DFT results

* Ca<sub>3</sub>In<sub>2</sub>As<sub>4</sub> [Pnnm, No. 58]: SevenNet-0 (machine-learned potential) V/N 26.4 Å³ per atom
* AlB<sub>3</sub>N<sub>4</sub> [Imm2, No. 44], at 3 GPa: PBE+D3(BJ) theoretical energy gap 1.90 eV
* MnCoPd6 [P4/mmm]: DFT-LDA electronic density of states near the Fermi level (within about 0.2 eV) 1.314 states/eV per atom, spin polarization ratio near the Fermi energy -46.78 %, largest atomic spin magnetic moment 3.807 μ_B
* Fe<sub>2</sub>Sb [P4/nmm, No. 129]: rSCAN (remark: not the ground state) net magnetization 0.00 μB/atom
* Ge7Si [P3m1]: DFT (PBE) ΔE<sub>f</sub> 0.02 eV atom⁻¹
* Ga<sub>2</sub>O<sub>3</sub> [P-3m1, No. 164]: DFT (PBE) (remark: doubtful) c-axis lattice parameter 7.382 Å
* In2GaN2As [P3m1], +2% uniaxial strain along [0001], other dimensions held: DFT (PBE) theoretical energy gap 0.00 eV
* Ni, no spin: DFT (PBEsol) direction-averaged Drude plasma frequency 6.509 eV, direction-averaged ρλ 2.928 10⁻¹⁶ Ω m², energy with respect to the ferromagnetically initialized state 53.80 meV per Ni atom [experiment: Ni (Fm-3m): plasma energy 4.88 eV (Drude fit by eye to infrared optical constants), product of resistivity and mean free path 18.3 10⁻¹⁶ Ω m² (film, 295 K, by Fuchs' model, Fuchs-Sondheimer fit of resistivity against thickness)]
* MgHgZn2Te4 [P-4m2]: PET-OMat-S (machine-learned potential) (remark: without LO-TO splitting) top zone-centre optical mode 270 cm^-1
* GaAlAs<sub>2</sub> [P3m1, No. 156]: PET-OMat-S (machine-learned potential) V/N 23.7 Å³ per atom
* In2AlN3 [P3m1]: PET-OMat-S (machine-learned potential) bulk modulus B 136 GPa
* In<sub>2</sub>GaP<sub>3</sub> [Imm2, No. 44]: PET-MAD-S 1.6 (machine-learned potential) V/N 23.8 Å³ per atom
* B2 MgAg, +1.5% biaxial strain in the (111) plane, other dimensions held: DFT (PBEsol) electronic density of states near the Fermi level (within about 0.2 eV) 0.291 states/eV per atom, Fermi velocity averaged over the Fermi surface 12.80 10⁵ m/s, strain energy per atom 4.458 meV per atom, mean in-plane stress σ<sub>∥</sub> (positive = tensile) 2.606 GPa
* CdZnCl<sub>4</sub> [C2/m, No. 12]: PET-OMAD-S+D3(BJ) (machine-learned potential) G<sub>H</sub> 13.77 GPa, E<sub>Hill</sub> 35.52 GPa
* WNb2 [P-3m1]: DFT-LDA electronic density of states near the Fermi level (within about 0.2 eV) 0.938 states/eV per atom
* Ti<sub>4</sub>Si<sub>3</sub>Ge [P2/m, No. 10], +1.2% biaxial strain in the (001) plane: PW91 electronic density of states near the Fermi level (within about 0.2 eV) 0.513 states/eV per atom
* MnNiAl<sub>2</sub> [P4/mmm, No. 123]: DFT-LDA ΔE<sub>f</sub> -0.44 eV atom⁻¹
* Mo3ReS6Se2 [P3m1], +4.5% shear strain between [1-100] and [11-20]: r2SCAN+D3(BJ) mean nearest-neighbour distance 2.402 Å, minimum first-shell distance around S 2.353 Å, first-shell S bond distance (max.) 2.428 Å
* rutile TiO<sub>2</sub>, -1.5% biaxial strain in the (100) plane: DFT-LDA lowest ω<sub>opt</sub>(Γ) (< 0 if imaginary) 119.3 cm^-1
* Sb<sub>4</sub>Se<sub>3</sub>S<sub>3</sub> [Pmn2<sub>1</sub>, No. 31], -2.4% biaxial strain in the (010) plane: PET-MAD-S 1.6+D3(BJ) (machine-learned potential) V/N 25.8 Å³ per atom
* W<sub>2</sub>TeSe<sub>3</sub>, two-dimensional structure: DFT (PBEsol) mean nearest-neighbour distance 2.555 Å, thickness t measured between outermost atomic centres 3.560 Å, cell parameter a 3.328 Å, lattice constant b 5.751 Å, mean distance d<sub>avg</sub> of the 3 nearest atoms from the Te site 2.705 Å
* TaMo<sub>2</sub>N<sub>3</sub> [P-3m1, No. 164], +0.75% biaxial strain in the (10-10) plane: DFT (PBEsol) electronic density of states near the Fermi level (within about 0.4 eV) 0.421 states/eV per atom, strain energy per atom 2.492 meV per atom, mean in-plane stress σ<sub>∥</sub> (positive = tensile) 5.284 GPa
* AgSn<sub>8</sub>Sb [C222, No. 21]: DFT-LDA (remark: doubtful: it includes the strain energy of another functional's geometry) ΔE<sub>f</sub> 0.05 eV atom⁻¹
* Ti<sub>2</sub>CN [P4/mmm, No. 123]: PET-MAD-S 1.6 (machine-learned potential) (remark: without LO-TO splitting) top zone-centre optical mode 574 cm^-1
* cubic WO<sub>3</sub>, -1% biaxial strain in the (001) plane: DFT (PBE) calculated density 6.959 g/cm³, mean nearest-neighbour distance 1.903 Å, minimum first-shell distance around W 1.898 Å, first-shell W bond distance (max.) 1.920 Å, (001) out-of-plane strain 0.142 % [experiment: unstrained WO3 (P21/c): density 7.16 g/cm³]
* LaBiAl2O6 [I-42m]: revTPSS electron effective mass m* 0.28 m₀
* FeCo3 [Cmmm], +2.4% biaxial strain in the (001) plane: MEAM (force field) V/N 11.6 Å³ per atom
* WSeS [P-3m1, No. 164]: PBE0@PBE theoretical energy gap 1.89 eV [experiment: WSeS (P3m1): optical gap 1.9 eV (film, 1 layer, 0 K, photoluminescence)]
* Fe3Cu2Zn8 [I-42m]: DFT (PBE) cell parameter a 8.875 Å, c-axis lattice parameter 8.909 Å
* Hg3ZnCdSeTe4 [Cm]: DFT (r2SCAN) V/N 32.6 Å³ per atom
* Ta<sub>2</sub>VSi<sub>6</sub> [C222, No. 21]: DFT (PBEsol) ΔE<sub>f</sub> -0.57 eV atom⁻¹
* cubic PbTiO3 [Pm-3m], started as Pmmm: DFT (PBE) V/N 12.6 Å³ per atom [experiment: PbTiO3 (P4mm): volume 12.63 Å³/atom (diffraction)]